Calculated properties

α-Fe by GGA-PBEsol => second-order elastic constant C$_{12}$ 178.9 GPa, second-order elastic constant C$_{44}$ 128.0 GPa, maximum local spin moment 2.070 Bohr magnetons, Voigt-Reuss-Hill Poisson ratio ν$_{VRH}$ 0.304, polycrystalline longitudinal sound velocity 6.522 km s⁻¹, shear sound speed (polycrystalline) 3.459 km s⁻¹; vs lab value: C12 = 135 GPa (bcc), C44 = 112 GPa (bcc, extrapolated to 0 K), ordered moment = 2.175 μB (α, for Fe, 300 K, spin moment), Poisson's ratio = 0.29 (Armco iron), longitudinal speed of sound = 5.95 km/s (polycrystal, 295 K), transverse speed of sound = 3.24 km/s (polycrystal, 295 K)
hcp Co (space group P6$_3$/mmc) by GGA-PBEsol => second-order elastic constant C$_{12}$ 189.5 GPa, second-order elastic constant C$_{13}$ 131.0 GPa, second-order elastic constant C$_{33}$ 465.6 GPa, second-order elastic constant C$_{44}$ 110.7 GPa, maximum local spin moment 1.572 Bohr magnetons, orientationally averaged unscreened plasma frequency 6.355 eV; vs lab value: C12 = 165 GPa (hcp, single crystal, 298 K, adiabatic), C13 = 103 GPa (single crystal, 298 K), C33 = 358 GPa (hcp, single crystal), C44 = 75.3 GPa, ordered moment = 1.71 μB (powder, for Co), plasma energy = 3.97 eV (Drude fit by eye to infrared optical constants)
Ni (space group Fm-3m) by GGA-PBE => second-order elastic constant C$_{12}$ 158.0 GPa, second-order elastic constant C$_{44}$ 129.4 GPa, maximum local spin moment 0.657 Bohr magnetons, Voigt-Reuss-Hill Poisson ratio ν$_{VRH}$ 0.295, polycrystalline longitudinal sound velocity 5.976 km s⁻¹, shear sound speed (polycrystalline) 3.222 km s⁻¹; vs lab value: C12 = 154.9 GPa (fcc, 298 K), C44 = 125 GPa (single crystal, 300 K), ordered moment = 0.6 μB (for Ni, reduced to saturation at 0 K), Poisson's ratio = 0.312 (polycrystal, 293 K, soft), longitudinal speed of sound = 5850 m/s, or 5.85 km/s, transverse speed of sound = 2929 m/s (293 K, unmagnetized, soft)